Crystal, Space group, Method, Remark, Formation enthalpy [eV/atom], observed
Ge5C3, P-43m, DFT (PBE), -, 0.60, -
zinc-blende BP, F-43m, AM05, doubtful: it includes the strain energy of another functional's geometry, -0.44, "formation enthalpy -115 kJ/mol (give or take 0.024, from β-rhombohedral boron and white phosphorus, at 298 K, by fluorine combustion calorimetry)"
In2TeSe, R3m, r2SCAN meta-GGA, doubtful: it includes the strain energy of another functional's geometry, -0.55, -
CdZn2In2O6, R3m, DFT (PBEsol), -, -1.42, -
ordered In0.2Ga0.8As, I-4, DFT (PBEsol), -, -0.28, -
CoNi3HfZrSi4, P2, MACE-MPA-0 (machine-learned potential), -, -0.79, -
wolframite nickel tungstate, -, DFT (PBEsol), -, -1.70, formation enthalpy -270.9 kcal/mol (298 K)
TaMoS4, Pmmn, PET-MAD-S 1.6 (machine-learned potential), doubtful: it includes the strain energy of another functional's geometry, -1.11, -